* trigonal K2NaCl3 in No. 164, Rb replacing K, 1 of 8 replaced: DFT (PBEsol) substitution energy 0.09 eV
* AlSb: HSE06 hybrid DFT computed widest gap near the Fermi level 1.894 eV, computed gap between filled and empty levels 1.894 eV; vs measured: band gap = 1.63 eV (zincblende)
* Al2NP in R3m, neutral P-on-Al antisite (4-fold site), 28-atom cell: r2SCAN meta-GGA (remark: doubtful) net spin moment of the cell 0.145 μB, largest spin moment on one atom 0.004 μB
* La2O2Se in P-3m1, (11-20) surface, 4.0 Å film: DFT (PBEsol) mean distance to the nearest neighbour 2.362 Å, distance between the film's outermost nuclei 2.322 Å, shortest distance between two atoms 2.194 Å
* monoclinic Hg2Zn3S2Se3 in No. 8, neutral Hg vacancy defect (next to 1 S and 3 Se), 30-site supercell: DFT (PBEsol) mean outward shift of the defect site's first shell of neighbours -0.354 Å, largest shift of a host atom 0.425 Å
* TiSi2, (001) surface slab, t ≈ 8 Å, outermost Ti atoms replaced with Hf: DFT (PBEsol) work function 3.65 eV
* cubic MnFe2Si in No. 225: DFT-LDA net magnetic moment 0.75 μB/atom; vs measured: saturation moment per atom = 0.525 μB (magnetization)
* orthorhombic TiWGe2Si2 in No. 22, (1 1 0)-oriented surface, 8.2 Å thick layer: DFT (PBEsol) surface energy 2.12 J/m2